Computed values

tetragonal Pd7In (I4/mmm), +3% uniaxial strain along [100] / hybrid DFT (HSE06) (remark: without LO-TO splitting) / highest phonon wavenumber at q = 0 (without LO–TO splitting): 211 cm⁻¹
orthorhombic ordered Hf0.5Ti0.5WO4 (Imm2), on the lattice of HfZr2TiO8 / LAK / calculated band gap: 0.00 eV
hexagonal magnesium cyanamide (MgCN2) (P6_3/mmc) / vdW-DF-cx / calculated band gap: 3.70 eV
cubic ordered MgAuAl0.25Ga0.75 (P-43m) / SCAN / DOS near E_F (about ±0.4 eV): 0.368 states/eV per atom
alpha-lithium oxide, +2.4% biaxial strain in the (110) plane, other dimensions held / DFT (PBEsol) (remark: without LO-TO splitting) / highest phonon wavenumber at q = 0 (without LO–TO splitting): 517 cm⁻¹ [experiment: unstrained Li2O (antifluorite, Fm-3m): highest zone-centre phonon 520 cm⁻¹ (powder, Raman spectroscopy)]
cubic KMgRhH6 (F-43m) / TPSSh / calculated band gap: 4.07 eV
trigonal TiNbAu (P-3m1) / vdW-DF-cx / cell volume per atom: 16.7 Å³ per atom
orthorhombic titanium monosulfide (TiS) (Pnma), on the lattice of TiSe / DFT (r2SCAN) / DOS near E_F (about ±0.4 eV): 0.584 states/eV per atom / ω_max(Γ) of the simulation cell: 328.2 cm⁻¹